Calculated properties

MS-B86bl gives HfSi2C3 [Pmm2] a calculated band-gap energy of 0.46 eV.

PET-OMat-S (machine-learned potential) predicts that beta-TeO3 has an atomic volume of 12.2 Å³ per atom. As measured, TeO3 (R-3c) has a volume of 11.35 Å³/atom (diffraction).

WC predicts that NiGa2Se4 [I-4] has a calculated band-gap energy of 0.00 eV.

HSE06 gives tantalum niobium carbide (TaNb2C2) [R-3m] a calculated band-gap energy of 0.00 eV.

PET-MAD-S 1.6 (machine-learned potential) predicts that HfWCS [P-6m2] has a minimum optical phonon frequency ω_min at the Γ point (imaginary modes negative) of 62.09 1/cm.

r2SCAN gives the Ba-Sr-La-Au compound BaSrLa2Au8 [Immm] an atomic volume of 25.8 Å³ per atom.

HSE06 gives sodium manganese antimonide (NaMnSb) [P4/nmm] (-1% strain applied along the [100] axis) a calculated band-gap energy of 1.67 eV.

PBEsol predicts that platinum sulfide (PtS) [P42/m] has a minimum optical phonon frequency ω_min at the Γ point (imaginary modes negative) of 69.89 1/cm.

HSEsol gives epsilon-InSe [P-6m2] a calculated E_g (direct) of 1.042 eV. Experimentally, it has a band gap of 1.31 eV (4 K, near-band-edge photoluminescence peak).

HISS gives zinc molybdenum nitride (Zn3MoN4) [I-42m] (remark: doubtful) an average electron effective mass of 0.67 m₀.

PBEsol predicts that calcium gold nitride (Ca2AuN) [R3m] has an average electron effective mass of 0.14 m₀.

r2SCAN predicts that lanthanum manganese cobalt germanide (La2Mn3CoGe4) [C222] has an average DOS within approximately ±0.4 eV of the Fermi level of 0.475 states/eV per atom, a spin polarization near the Fermi level of -35.51 %, an ω_max(Γ) of the simulation cell of 248.5 1/cm, a largest atomic spin magnetic moment of 4.006 Bohr magnetons and an energy relative to the composition-weighted average of LaMn2Ge2 and LaCo2Ge2 in their I4/mmm forms of 6.594 meV per atom.

OFR2 predicts that NaH3N3C3O3Cl [R3m] (remark: doubtful) has a reciprocal of the direction-averaged inverse hole effective mass of 7.280 m₀.

HSE06 gives scandium aluminum nitride (Sc3AlN4) [I4/mmm] (+1% biaxial strain parallel to (001)) an atomic volume of 10.8 Å³ per atom.

MACE-MPA-0+D3(BJ) (machine-learned potential) predicts that NaCa2AsO [P4/mmm] has a stiffness matrix element C44 of 35.00 GPa, a ν (Hill average) of 0.226, a longitudinal wave speed c_L in a polycrystal of 6.010 km/s, a S-wave velocity of the polycrystalline material of 3.578 km/s and an elastic Debye temperature θ_D of 440.5 K.

optB86b-vdW gives cadmium mercury oxide (Cd3HgO4) [Pm-3m] an average DOS within approximately ±0.2 eV of the Fermi level of 0.123 states/eV per atom.